Simulation summary

SnZnS₂ [P-6m2] by rev-vdW-DF2 => electron band mass 0.91 mₑ
CdHgSeTe [P3m1] by r2SCAN (remark: without LO-TO splitting) => highest Γ-point phonon frequency 172 cm⁻¹
Al3As2Sb [Cm] by PET-OMAD-S (machine-learned potential) (remark: without LO-TO splitting) => highest Γ-point phonon frequency 360 cm⁻¹
ordered Zr₀.₂₅Ti₀.₇₅Si [Pmm2] by PBEsol => electronic density of states near the Fermi level (within about 0.2 eV) 0.496 states/eV per atom
scandium tantalate (ScTaO₄) [P2₁/c] by r2SCAN => electron band mass 0.68 mₑ
lanthanum oxychloride (LaOCl) [P4/nmm] by PBE => computed electronic band gap 4.03 eV
EuPb₃ [Pm-3m] by SevenNet-0 (machine-learned potential) (remark: not the ground state; without LO-TO splitting) => highest Γ-point phonon frequency 60 cm⁻¹
LaZrNO2 [Pmma], at 5 GPa by r2SCAN => cell volume per atom 14.0 Å^3/atom
ZnCdO2 [Cm], -2% biaxial strain in the (010) plane by PBE => a-axis length 12.30 angstrom, b lattice parameter 3.525 angstrom, unit cell dimension c 5.923 angstrom, density 6.139 g cm⁻³, mean NN distance 2.041 angstrom, shortest Zn–neighbor distance in the first coordination shell 1.966 angstrom
Sr3HfSnO7 [I4mm] by PBEsol => cell volume per atom 14.3 Å^3/atom
Ti₂TaNi₂PdGe₃ [Amm2], -1.5% biaxial strain in the (001) plane by PBEsol => longest Ta–X distance (X = first-shell neighbor) 3.277 angstrom, out-of-plane strain ε_⊥ for the (001) orientation 1.416 %
CuCr₂F₇ [C2/c] by r2SCAN => magnetic moment per atom 0.00 μB/atom
Zn₆S₅Te [Cm], +2% uniaxial strain along [100], other dimensions held by PBE => hole effective mass (harmonic mean over directions) 0.308 mₑ, elastic strain energy 2.670 meV per atom, uniaxial stress (tension positive) 2.142 GPa
tetragonal BaO2 [I4/mmm], +2% biaxial strain in the (110) plane by MACE-MPA-0 (machine-learned potential) => cell volume per atom 17.9 Å^3/atom [lab value: unstrained BaO2 (I4/mmm): volume 16.33 Å³/atom (diffraction)]
ordered Ge₀.₅Si₀.₅O₂ [P2₁/c], +1.5% uniaxial strain along [001], other dimensions held by PET-OMAD-S (machine-learned potential) => elastic strain energy 2.562 meV per atom, uniaxial stress (tension positive) 6.306 GPa
CsAg₄Se₃ [P4/mmm] by RPBE => DOS(E_F) 0.384 states/eV per atom